First-principles data

1. Fe<sub>2</sub>P<sub>2</sub>Y (space group I4/mmm): RPA@PBEsol (remark: doubtful: it includes the strain energy of another functional's geometry) formation enthalpy -1.0 eV/atom
2. ordered Ta<sub>0.5</sub>Nb<sub>0.5</sub>As<sub>2</sub> (space group Cm), uniaxial strain ε = -1.5% along [001]: GAM computed electronic band gap 0.0 eV
3. GeSi3 (space group P3m1): DFT (PBEsol) volume per atom 21 Å³ per atom
4. ordered Cd<sub>0.2</sub>Zn<sub>0.8</sub>O (space group R3m), +3% biaxial strain in (0001), no Poisson relaxation: r2SCAN meta-GGA lowest zone-center optical phonon frequency (negative if imaginary) 44.11 1/cm
5. Ga2S3 (space group C2/m): MACE-MPA-0+D3(BJ) (machine-learned potential) lowest zone-center optical phonon frequency (negative if imaginary) 49.68 1/cm
6. Co<sub>3</sub>Ga<sub>2</sub>V (space group P4/mmm): MS2 (remark: doubtful: it includes the strain energy of another functional's geometry) formation enthalpy -0.3 eV/atom
7. AgCu<sub>5</sub> (space group P4/mmm), uniaxial strain ε = -1.5% along [110]: DFT (PBEsol) electronic density of states near the Fermi level (within about 0.2 eV) 0.293 states/eV per atom
8. Ba<sub>2</sub>CaF<sub>6</sub> (space group Immm): MS0 computed electronic band gap 7.3 eV
9. PdSrZn<sub>3</sub> (space group I4mm): HSE06 hybrid DFT computed electronic band gap 0.0 eV
10. CuSiSn<sub>2</sub>Sr (space group I4mm): DFT (PBEsol) (remark: without LO-TO splitting) highest optical phonon frequency at Γ 328 1/cm
11. MgGa3O (space group Pm-3m): MACE-MPA-0 (machine-learned potential) (remark: doubtful: the cell is unstable against strain in DFT) B<sub>0</sub> 63 GPa
12. Ba<sub>3</sub>P<sub>2</sub> (space group P-3m1): HSE06 hybrid DFT computed electronic band gap 0.9 eV
13. BaC<sub>2</sub>MgO<sub>6</sub> (space group R-3): HSEsol computed E<sub>g</sub>^dir 6.273 eV
14. MgHg2S3 (space group Cmc21): BLYP reciprocal of the direction-averaged inverse hole effective mass 0.283 mₑ
15. lanthanum chromite (LaCrO3) (space group R-3c, no. 167): PBEsol+U (remark: not the ground state) magnetic moment 0.6 μB/atom
16. AgBPt<sub>2</sub> (space group R3m): AM05 electronic density of states near the Fermi level (within about 0.2 eV) 0.258 states/eV per atom, Fermi-surface average of v<sub>F</sub> 6.857 10⁵ m/s
17. AgAl<sub>2</sub>BaSi (space group I4mm): SOGGA electronic density of states near the Fermi level (within about 0.2 eV) 0.291 states/eV per atom
18. Au<sub>2</sub>In<sub>2</sub>Y (space group I4/mmm): PET-OMat-S (machine-learned potential) (remark: doubtful: the cell is unstable against strain in DFT) B<sub>0</sub> 84 GPa
19. Al<sub>3</sub>FeZr<sub>2</sub> (space group R-3m): LDA+SOC electronic density of states near the Fermi level (within about 0.4 eV) 1.019 states/eV per atom, largest atomic spin magnetic moment 1.229 Bohr magnetons, magnitude of the largest atomic orbital magnetic moment 0.058 Bohr magnetons
20. ordered Sn<sub>0.5</sub>Si<sub>0.5</sub>O<sub>2</sub> (space group Cmmm), +1.5% shear, axes [001] and [010]: r2SCANh computed electronic band gap 3.9 eV
21. AlCoLiV (space group F-43m), -2.4% (001) biaxial strain: B1WC computed electronic band gap 0.8 eV
22. SnS2 (space group Fd-3m), +3.6% shear strain between [001] and [110]: HISS computed E<sub>g</sub>^dir 2.404 eV; vs measured: unstrained SnS2 (P-3m1): smallest direct gap 2.88 eV (optical measurement)
23. MgO<sub>4</sub>Se (space group I-4), -1.5% (001) biaxial strain: HSE06+BSE binding energy of the lowest Q = 0 exciton 2.947 eV, spectral position of the lowest-energy bright exciton 4.727 eV, refractive index at 589 nm including excitonic effects 1.572
24. GeMg<sub>6</sub>O<sub>8</sub> (space group Fm-3m), at 3 GPa: DFT (PBEsol) volume per atom 10 Å³ per atom